Computed values

HSE12s predicts that V3WSi2 (Fmm2, No. 42) has a volume per atom of 13.2 Å³ per atom.
DFT (r2SCAN) predicts that delafossite copper aluminum oxide (R-3m, No. 166) (+2% [0001] uniaxial strain) has a mean transverse normal strain of -0.396 %.
DFT (r2SCAN) predicts that ordered PbSe0.5S1.5 (Fmm2, No. 42) has an avg. NN distance (S) of 2.133 Å.
rev-vdW-DF2 gives WPt2 (I4/mmm, No. 139) (remark: without LO-TO splitting) a maximum zone-center phonon frequency (no LO-TO splitting) of 178 cm⁻¹.
optB86b-vdW predicts that YHf2NbO8 (I-4, No. 82) has a calculated minimum direct band gap of 3.517 eV.
PET-MAD-S 1.6 (machine-learned potential) gives BaScSiF (P4/nmm, No. 129) a ΔEf of -1.95 eV atom⁻¹.
DFT (r2SCAN) predicts that In4As2PSb (I-4) (+2% biaxial strain in the (001) plane) has a volume per atom of 29.8 Å³ per atom.
DFT (r2SCAN) gives PtCu (P4/nmm, No. 129) a density of 16.02 g cm⁻³, an average nearest-neighbor distance of 2.549 Å, a lattice constant a of 2.751 Å, a cell parameter along the c axis of 7.087 Å and a mean Cu-site bond distance (CN = 12) of 2.616 Å. Measurements on PtCu (rhombohedral mineral, R-3m) find a density of 15.63 g/cm³ (calculated from X-ray cell).
r2SCAN+rVV10 predicts that fluorite-type platinum dialuminide has a volume per atom of 17.0 Å³ per atom. As measured, it has a volume of 17.20 Å³/atom (diffraction).
PET-MAD-S 1.6 (machine-learned potential) gives Al6SbAs5 (Cm, No. 8) a ΔEf of -0.26 eV atom⁻¹.
DFT (LDA) gives SrFeCoSi2 (I-4m2, No. 119) (biaxially strained by +1.5% in the (001) plane) a near-Fermi-level density of states (DOS, window half-width ≈ 0.2 eV) of 0.571 states/eV per atom.
SevenNet-0 (machine-learned potential) gives ScTiFe4 (F-43m, No. 216) a K0 of 150 GPa.
TASK gives WAg5 (R32, No. 155) (remark: doubtful: the cells may be in different spin or electronic states, so their differences needn't come from the stated change) a near-Fermi-level density of states (DOS, window half-width ≈ 0.2 eV) of 0.830 states/eV per atom.
DFT (r2SCAN) predicts that LiAgGeO3 (P2_12_12_1, No. 19) has a CBM effective mass of 0.45 m0.
DFT (r2SCAN) predicts that hcp ruthenium (P6_3/mmc, No. 194) (+3% [11-20] uniaxial strain) has a calculated electronic band gap of 0.00 eV. When unstrained Ru (P63/mmc) is measured, the band gap is 0 eV (a metal, no gap).
vdW-DF3-opt2 predicts that Cs2RbIrCl6 (Fm-3m, No. 225) has a volume per atom of 30.8 Å³ per atom.
DFT (r2SCAN) gives CaMnCr4Se8 (F-43m, No. 216) (+1% strain along [111], no Poisson relaxation) a min. optical phonon freq. at Γ (imag. as negative) of 82.23 cm⁻¹.
WC+SOC gives TiNbAl2 (Fm-3m) a mean Fermi velocity ⟨vF⟩ of 3.276 10⁵ m/s.
hybrid DFT (HSE06) gives CoAgSn4 (P4/mmm) (remark: without LO-TO splitting) a maximum zone-center phonon frequency (no LO-TO splitting) of 179 cm⁻¹.
SOGGA predicts that SrPdPt2O6 (Cmmm) (+1.5% biaxial strain in the (100) plane) has a near-Fermi-level density of states (DOS, window half-width ≈ 0.2 eV) of 0.232 states/eV per atom, a strain energy of 4.661 meV per atom and a direction-averaged in-plane stress σip (positive for tension) of 4.043 GPa.
DFT (r2SCAN) gives defect stannite ZnGa2Se4 (I-42m) a density of 5.138 g cm⁻³, an average nearest-neighbor distance of 2.433 Å, a lattice constant a of 5.463 Å, a cell parameter along the c axis of 11.28 Å and an avg. distance from Ga to its 4 NNs of 2.429 Å. In experiments on ZnGa2Se4 (phase not stated), the density is 5.215 g/cm³ (X-ray diffraction).
DFT (PBEsol) gives Sr2CuO3 (Immm) a min. optical phonon freq. at Γ (imag. as negative) of 119.4 cm⁻¹.
DFT (r2SCAN) predicts that SiCN2 (Pmn2_1, No. 31) has a distance from carbon to the furthest atom in its first coordination sphere of 1.556 Å.
PET-MAD-S 1.6 (machine-learned potential) gives V3Zn4 (P6/mmm, No. 191) (remark: without LO-TO splitting) a maximum zone-center phonon frequency (no LO-TO splitting) of 273 cm⁻¹.